Pt5Pd3 in P4/mmm by MACE-MPA-0 (machine-learned potential) → average volume per atom 15.5 Å³/atom
In<sub>6</sub>Rh<sub>4</sub>Sc<sub>3</sub>Hf<sub>3</sub> in Amm2 by DFT-r2SCAN → average volume per atom 19.6 Å³/atom
Mg<sub>2</sub>Cu<sub>7</sub>Ca<sub>3</sub> in R-3m by N12 → average volume per atom 17.7 Å³/atom
PtSeS in P3m1 by r2SCAN+D3(BJ) → average volume per atom 19.6 Å³/atom
SnSr<sub>3</sub>BaS<sub>5</sub> in Cm by DFT-PBEsol → average volume per atom 27.3 Å³/atom
CoRu<sub>5</sub>MoTa in I4mm by DFT-PBEsol → average volume per atom 13.6 Å³/atom
NbYSe<sub>4</sub> in I4<sub>1</sub>/a by vdW-DF → average volume per atom 28.4 Å³/atom
α′-InAg<sub>3</sub> by DFT-r2SCAN → average volume per atom 18.4 Å³/atom; vs measured: volume = 17.79 Å³/atom (diffraction)
Ni<sub>4</sub>Rh<sub>3</sub> in I4/mmm by DFT-r2SCAN → average volume per atom 12.2 Å³/atom
Ni<sub>5</sub>Pt<sub>4</sub>FeMn<sub>3</sub> in Cm by DFT-PBEsol (remark: not the ground state) → average volume per atom 12.5 Å³/atom
CuNiSr<sub>2</sub> in R3m by DFT-PBEsol → average volume per atom 28.8 Å³/atom
InHf<sub>3</sub> in P6<sub>3</sub>/mmc by TM → average volume per atom 21.2 Å³/atom
Pu<sub>2</sub>O<sub>2</sub>ICl in P4mm by DFT-PBEsol → average volume per atom 20.2 Å³/atom
Al<sub>6</sub>AuSr in P4/mmm by PBEsol+SOC → average volume per atom 20.1 Å³/atom
TaTiRu2 in P4/mmm by DFT-PBEsol → average volume per atom 14.8 Å³/atom
Ga<sub>2</sub>PtCa in Cmcm by SevenNet-0 (machine-learned potential) → average volume per atom 19.5 Å³/atom
Ru<sub>5</sub>Nb<sub>2</sub>Ti<sub>3</sub> in P4/mmm by DFT-PBEsol → average volume per atom 14.6 Å³/atom
Nb<sub>3</sub>C<sub>2</sub> in P4/mbm by r2SCAN-L → average volume per atom 12.2 Å³/atom
V3Cu2 in Fmmm by PET-OMat-S (machine-learned potential) → average volume per atom 12.9 Å³/atom
Hf6C3N2O in C2/m by DFT-r2SCAN → average volume per atom 12.1 Å³/atom
Hg<sub>2</sub>Mg<sub>2</sub>TeSe<sub>3</sub> in Pm by PET-OMAD-S (machine-learned potential) → average volume per atom 29.0 Å³/atom
Hg<sub>2</sub>Cd<sub>2</sub>MgTe<sub>5</sub> in Imm2 by DFT-HSE06 → average volume per atom 35.0 Å³/atom
Cu<sub>4</sub>IrTa in F-43m by DFT-HSE06 → average volume per atom 12.7 Å³/atom
tetragonal scheelite BiVO4 in I41/a by DFT-PBEsol → average volume per atom 12.6 Å³/atom; vs measured: BiVO4 (Pbcn): volume = 13.44 Å³/atom (diffraction)